First-principles data

Formula; Space group; Case; Method; Calculated minimum vertical band gap [eV]; observed
baddeleyite-type TiO₂; -; -; GW (G0W0 from PBEsol); 3.760; TiO2 (anatase, I41/amd): smallest direct gap = 3.98 eV (experiment quoted from earlier work)
monoclinic MgZnW₂O₈; P2, no. 3; +1% biaxial strain parallel to (001); PBE0@PBE; 5.583; -
NaLiClI; R3m; -; HSE06@PBE; 4.176; -
trigonal MgCdZnO₃; P3m1, no. 156; -1.5% uniaxial deformation along [11̄00]; PBE0; 3.196; -
zinc blende GaN; F4̄3m, no. 216; -; GW (G0W0 from LDA); 2.562; band gap = 3.3 eV (cubic)
tetragonal RbTcO₄; I4₁/a, no. 88; at 3 GPa; mBJ; 4.083; -
LiAgTa2O6; R3; -1% biaxial strain in the (0001) plane; HSE06@PBE; 4.138; -
monoclinic SiO₂; C2/c, no. 15; -0.75% uniaxial deformation along [100]; GLLB-SC; 10.13; unstrained SiO2 (P42/mnm): optical gap = 8.75 eV (single crystal, 290 K, optical absorption threshold)